{"compound": "BaCoGe(100)", "space_group": "No. 129", "system": "14.0 Å film", "method": "DFT (PBEsol)", "calculated energy gap [eV]": 0.00}
{"compound": "Ga2Te5(101)", "space_group": "No. 87", "system": "15.4 Å film", "method": "HSE06 hybrid DFT", "calculated energy gap [eV]": 1.49, "observed": "Ga2Te5 (I4/m): smallest direct gap = 1.36 eV (film, optical absorption corrected for scattering)"}
{"compound": "La5RuTe4", "system": "slab cut parallel to the (001) plane, about 10 Å thick (on the ordered crystal's own axes)", "method": "HSE06 hybrid DFT", "calculated energy gap [eV]": 0.00}
{"compound": "CeHRuSi", "space_group": "No. 129", "method": "PBEsol+SOC", "calculated energy gap [eV]": 0.00, "observed": "band gap = 0 eV (a metal, no gap)"}
{"compound": "CaO5SrW", "space_group": "No. 1", "method": "mBEEF", "calculated energy gap [eV]": 3.99}
{"compound": "AlMgPt2(110)", "space_group": "No. 123", "system": "8.2 Å film", "method": "DFT (PBEsol)", "calculated energy gap [eV]": 0.00}
{"compound": "Se3Ti2(010)", "space_group": "No. 11", "system": "5.3 Å film", "method": "DFT-LDA", "calculated energy gap [eV]": 0.00}
{"compound": "K2NaNbSe4", "space_group": "I-42m", "system": "(100) surface, 15.9 Å film", "method": "TPSS", "remark": "doubtful: the cells may differ in a second way, such as a distortion that only some of them made, so their differences needn't come from the stated change", "calculated energy gap [eV]": 1.77}
{"compound": "AgIr3Sc4(11-20)", "space_group": "No. 166", "system": "4.6 Å film", "method": "HSE06 hybrid DFT", "calculated energy gap [eV]": 0.00}
{"compound": "KNa2Sb(110)", "space_group": "No. 225", "system": "8.2 Å film", "method": "HSE06 hybrid DFT", "calculated energy gap [eV]": 0.70, "observed": "bulk KNa2Sb (Fm-3m): band gap = 1.0 eV"}
{"compound": "Ag2GeS4Sr", "space_group": "No. 23", "method": "GW (G0W0@HSE06)", "calculated energy gap [eV]": 1.67, "observed": "Ag2GeS4Sr (tetragonal Ag2BaGeS4 type, I-42m): band gap = 1.73 eV (powder, diffuse reflectance)"}
{"compound": "Cu3Ge2Sc3Si(10-10)", "space_group": "No. 189", "system": "22.2 Å film", "method": "DFT (PBEsol)", "calculated energy gap [eV]": 0.00}
{"compound": "Al2Ta3(100)", "space_group": "No. 127", "system": "13.8 Å film", "method": "WC", "calculated energy gap [eV]": 0.00}
{"compound": "In3NP2", "space_group": "No. 44", "method": "HSE06 hybrid DFT", "calculated energy gap [eV]": 0.24}
{"compound": "LaCoAl", "space_group": "P21/c", "system": "(001) surface, 10.1 Å film", "method": "r2SCAN+rVV10", "calculated energy gap [eV]": 0.00}
{"compound": "GeNbNi(010)", "space_group": "No. 62", "system": "7.5 Å film", "method": "r2SCAN+rVV10", "calculated energy gap [eV]": 0.00}
{"compound": "Ti4WGe3", "space_group": "I4/mcm", "system": "(101) surface, 11.3 Å film", "method": "optB88-vdW", "calculated energy gap [eV]": 0.00}
{"compound": "Cl6RbW(11-20)", "space_group": "No. 166", "system": "4.7 Å film", "method": "DFT (PBEsol)", "calculated energy gap [eV]": 0.00}
{"compound": "AlBaGeZn2(100)", "space_group": "No. 107", "system": "11.1 Å film", "method": "HSE06 hybrid DFT", "calculated energy gap [eV]": 0.00}
{"compound": "Ag2I6Te", "space_group": "No. 148", "method": "DSH", "calculated energy gap [eV]": 2.75}
{"compound": "Cd2MgSe5Zn2(11-20)", "space_group": "No. 160", "system": "8.3 Å film", "method": "HSE06 hybrid DFT", "calculated energy gap [eV]": 2.64}
{"compound": "NbS3Te3W2", "space_group": "No. 8", "system": "2D sheet, 3 layers", "method": "HSE06 hybrid DFT", "calculated energy gap [eV]": 0.00}
{"compound": "CuO4Y2(110)", "space_group": "No. 64", "system": "9.8 Å film", "method": "HISS", "calculated energy gap [eV]": 1.04}
{"compound": "Ag2Ga2SSe3", "space_group": "C2", "system": "(100) surface, 5.4 Å film", "method": "HISS", "calculated energy gap [eV]": 2.87}